When InGaBAlP4 [Pm] is calculated with HSE06, the smallest first-neighbour distance of phosphorus is 2.008 Å and the maximum first-shell P–neighbour separation r_max is 2.522 Å.
We ran PBEsol on AuBe5-type HfNi5 and found that its magnetic moment is 0.05 μB per atom.
We ran OFR2 on MoRh2 [Cmcm, No. 63] and found that its volume is 14.0 Å3/atom.
When ZrRhNiGa [F-43m, No. 216] is calculated with PBEsol, the minimum optical phonon frequency ω_min at the Γ point (imaginary modes negative) is 113.5 cm-1.
We ran r2SCAN+rVV10 on Y2CuZnAs2O2 [P-4m2, No. 115] and found that its formation energy is -2.01 eV per atom.
When FrScO2 [I-42d] is calculated with r2SCAN, the orientationally averaged effective hole mass (harmonic average) is 1.708 m0, the shear modulus (VRH average) is 15.08 GPa, the Young's modulus (Voigt–Reuss–Hill average) is 41.17 GPa, the c11 is 93.01 GPa and the c12 is 26.33 GPa.
When L12 FePt3 [Pm-3m, No. 221] (+1.6% biaxial strain in the (001) plane) is calculated with PBEsol (remark: not the ground state), the minimum optical phonon frequency ω_min at the Γ point (imaginary modes negative) is 97.69 cm-1.
We ran PET-MAD-S 1.6 (machine-learned potential) on ordered GaP0.8Sb0.2 [R3m, No. 160] (remark: without LO-TO splitting) and found that its highest optical phonon frequency at Γ is 383 cm-1.
We ran r2SCAN on Y2Au2In [Cmmm, No. 65] and found that its density of states within about 0.2 eV of the Fermi energy is 0.560 states/eV per atom.
When MgTaPd6 [P4/mmm, No. 123] is calculated with PET-OMAD-S (machine-learned potential) (remark: without LO-TO splitting), the highest optical phonon frequency at Γ is 252 cm-1.
We ran PBEsol on RbLiSe [P4/nmm, No. 129] (on the lattice of KLiSe) and found that its K_0 is 35 GPa.
When weberite-type La3TaO7 [Cmcm, No. 63] is calculated with PBEsol (remark: without LO-TO splitting), the highest optical phonon frequency at Γ is 841 cm-1.
We ran HSE06 on Nb3CoAl3Si2 [P-62m, No. 189] and found that its theoretical band gap is 0.00 eV.
When BaO (NaCl structure, Fm-3m) is measured, the band gap is 3.98 eV (2 K, direct, at X). We ran DD-r2SCANH on NiAs-type barium oxide and found that its theoretical band gap is 4.54 eV.
We ran mBEEF on Ti2Mo2Ru [I4/mmm] and found that its formation energy is -0.48 eV per atom.
When BaSnS2 (monoclinic, P21/c) is measured, the Debye temperature is 198 K (powder, calorimetric, heat capacity). When BaSnS2 [Pm, No. 6] is calculated with PBEsol, the v_t (polycrystal) is 2.136 km s⁻¹ and the Debye characteristic temperature from elastic data is 235.9 K.
When LiBa2SbO [P4/mmm] is calculated with LDA, the theoretical band gap is 0.00 eV.
When NaPd3B [P6/mmm] is calculated with PBEsol, the formation energy is -0.30 eV per atom.
We ran HSE12 on NaAlSnTeSe3 [P1, No. 1] (at 2 GPa) and found that its theoretical min. direct gap is 3.135 eV.
When Ti2MoS5Se [P3m1, No. 156] is calculated with LDA, the volume is 17.4 Å3/atom.
When Na2LiInBr2Cl4 [P1] (-1.6% uniaxial strain along [100]) is calculated with r2SCAN, the maximum first-shell Br–neighbour separation r_max is 3.081 Å and the mean lateral strain ε_lat is 0.450 %.
When Sc2NbZn [P4/mmm] (-3.6% biaxial strain in the (100) plane) is calculated with PBEsol+SOC, the density of states within about 0.2 eV of the Fermi energy is 0.950 states/eV per atom and the average Fermi velocity is 2.971 10⁵ m/s.
When NaSrGaF6 [P312] is calculated with DD-r2SCANH, the theoretical band gap is 12.59 eV.
When BaSnO3 (Pm-3m) is measured, the bulk modulus is 145.8 GPa (polycrystal, 95% dense, ultrasonic pulse-echo). We ran PBEsol on barium stannate [Cmcm, No. 63] and found that its K_0 is 130 GPa.
When PtPd2Cd [P4/mmm, No. 123] is calculated with PBEsol, the Debye characteristic temperature from elastic data is 249.9 K.
When W2GaC [R3m, No. 160] (on the lattice of V2GaC) is calculated with LDA, the density of states within about 0.2 eV of the Fermi energy is 0.502 states/eV per atom and the average Fermi velocity is 4.443 10⁵ m/s.
We ran r2SCAN+D3(BJ) on TeSe2 [C2/m, No. 12] (-1.5% biaxial strain in the (100) plane) and found that its theoretical min. direct gap is 1.202 eV.
When TiNi6Si4 [P-6m2] is calculated with vdW-DF3-opt2, the volume is 11.9 Å3/atom.
We ran PBEsol on Li3TaO4 [C2/m] (-1% biaxial strain in the (001) plane) and found that its minimum optical phonon frequency ω_min at the Γ point (imaginary modes negative) is 111.5 cm-1, its ⟨ε_∞⟩ is 4.041 and its direction-averaged n(0) is 2.010.
We ran PBEsol on B3N2As [I-4m2, No. 119] (at 2.5 GPa) and found that its minimum optical phonon frequency ω_min at the Γ point (imaginary modes negative) is 254.7 cm-1, its orientation-averaged phonon thermal conductivity at 300 K is 124.5 W/(m·K), its phonon thermal conductivity perpendicular to the c-axis at 300 K is 150.4 W/(m·K) and its isotopically pure lattice thermal conductivity κ_pure at 300 K, averaged over x, y and z is 129.8 W/(m·K).
Experiment gives CuSbS2 (Pnma) a smallest direct gap of 1.45 eV (powder, diffuse reflectance). When chalcostibite copper antimony disulfide is calculated with GW (G0W0 from r2SCAN), the theoretical min. direct gap is 1.164 eV.
We ran HISS+SOC on ordered Hg0.25Zn0.75Te [Amm2, No. 38] and found that its theoretical band gap is 1.50 eV.